Task: estimate the DFT-PBE result for ordered Ag3Zn0.5Mg0.5 (space group P4/mmm) (remark: doubtful: the k-mesh, or the interpolation on it, may be too coarse).
Answer: density of states within about 0.2 eV of the Fermi level 0.273 states/eV per atom

Q: What does WC give for low cristobalite (SiO2)?
A: The energy relative to the P1 structure is -44.54 meV/atom.

Q: What does SevenNet-0 (machine-learned potential) give for CaTiS3 (space group P4mm)?
A: The volume is 24 Å³ per atom.

Q: What does DFT-PBEsol give for ordered Sn0.2Ge0.2Si0.6 (space group R3m)?
A: The volume is 23 Å³ per atom.

Task: estimate the DFT (LDA) result for Cu2Al2SSe3 (space group C2).
Answer: hole mass (harmonic mean over directions) 0.377 m_e

Q: What does rev-vdW-DF2 give for MoVS2Se2 (space group P-6m2)?
A: The lattice constant a is 3.230 Å, the lattice constant c is 12.53 Å, the density is 5.409 g/cm³ and the mean distance to the nearest neighbour is 2.448 Å.

Task: estimate the PBE+D3(BJ) result for ordered In0.25Ga0.75Te (space group P3m1).
Answer: volume 31 Å³ per atom

Q: What does PET-OMAD-S (machine-learned potential) give for ordered Sn0.5Ge0.25Si0.25 (space group P3m1) (-0.75% biaxial strain in the (0001) plane)?
A: The energy relative to the unstrained cell is 1.085 meV/atom and the mean in-plane stress, positive in tension is -0.844 GPa.

Q: What does DFT (LDA) give for ordered Cd0.25Zn0.25Hg0.5Te (space group P-42m)?
A: The lowest optical phonon at the zone centre (negative if imaginary) is 20.45 cm⁻¹.

Task: estimate the DFT-PBE result for Li4Tl2CS (space group R-3m).
Answer: energy of formation 0.0 eV per atom

Task: estimate the DFT-PBE result for Sr2ZrPbO6 (space group P4/mmm).
Answer: mean electron mass 0.21 electron masses

Q: What does DFT-PBE give for a 2D slab of GeSe (+2.25% uniaxial strain along a shortest lattice vector, other dimensions held)?
A: The lowest optical phonon at the zone centre (negative if imaginary) is 71.96 cm⁻¹.

Task: estimate the rigid-ion Morse (force field) result for Ti2Sn3O10 (space group P4_2/mnm).
Answer: volume 11 Å³ per atom

Q: What does DFT-r2SCAN give for beta-Sn3N4 (space group P63/m) (remark: doubtful: the gap is so narrow that the bands may be inverted)?
A: The mean electron mass is 0.09 electron masses.

Q: What does DFT-PBE give for Ba2TiSnO6 (space group P4/mmm) (+1.5% biaxial strain in the (001) plane)?
A: The lattice constant a is 4.181 Å, the lattice constant c is 8.118 Å, the density is 6.286 g/cm³, the mean distance to the nearest neighbour is 2.204 Å, the shortest distance from Ba to its first shell of neighbours is 2.869 Å and the longest distance from Ba to its first shell of neighbours is 2.959 Å.

In the lab, Ta (Im-3m) shows a volume of 18.06 Å³/atom (diffraction).
Task: estimate the PET-OMat-S (machine-learned potential) result for Ta (space group Im-3m).
Answer: volume 18 Å³ per atom